Simulation summary

PET-OMat-S (machine-learned potential) run on MnFe2 (Fmmm, no. 69), +0.8% biaxial strain in the (010) plane finished: volume = 11.3 Å³/atom
DFT (r2SCAN) run on TiWO5 (Amm2, no. 38) finished: volume = 13.0 Å³/atom
PET-MAD-S 1.6 (machine-learned potential) run on V3GeN (Cmcm, no. 63), at 2.5 GPa finished: volume = 11.6 Å³/atom
PBE+D3(BJ) run on BiSbTe3 (P2/m, no. 10) finished: volume = 32.6 Å³/atom
GFN1-xTB (tight binding) run on ZrTi4N5 (I4/m), +2% biaxial strain in the (001) plane finished: volume = 9.6 Å³/atom
DFT (LDA) run on GaAlSb2 (P-4m2), +2% uniaxial strain along [110] finished: volume = 28.3 Å³/atom
PET-OMat-S+D3(BJ) (machine-learned potential) run on HfTiI8 (P2, no. 3), +0.5% uniaxial strain along [010] finished: volume = 38.4 Å³/atom
DFT (PBEsol) run on alpha-Si3N4, -1% biaxial strain in the (0001) plane finished: volume = 10.4 Å³/atom [experimental value: unstrained Si3N4 (P31c): volume 10.49 Å³/atom (diffraction)]
MACE-MPA-0 (machine-learned potential) run on CuPt-ordered Ga2AsSb (R3m), +1.5% uniaxial strain along [0001] finished: volume = 27.0 Å³/atom
DFT (PBEsol) run on GeSi3 (P-4m2, no. 115) finished: volume = 20.6 Å³/atom
DFT (PBEsol) run on rutile SnO2 (P42/mnm), +1.6% biaxial strain in the (001) plane finished: volume = 12.5 Å³/atom [experimental value: unstrained SnO2 (P42/mnm): volume 11.91 Å³/atom (diffraction)]
rev-vdW-DF2 run on SnMgSTe (Pmn21) finished: volume = 26.9 Å³/atom
PET-OMat-S+D3(BJ) (machine-learned potential) run on AlGa5N6 (P31m, no. 157) finished: volume = 11.3 Å³/atom
DFT (PBE) run on GaBBi2 (P-4m2, no. 115), at 4 GPa finished: volume = 25.2 Å³/atom
MACE-MPA-0+D3(BJ) (machine-learned potential) run on CdInAlO4 (R3m), at 1.5 GPa finished: volume = 12.3 Å³/atom
DFT (LDA) run on PtPd2NiSi4 (Pm, no. 6) finished: volume = 13.7 Å³/atom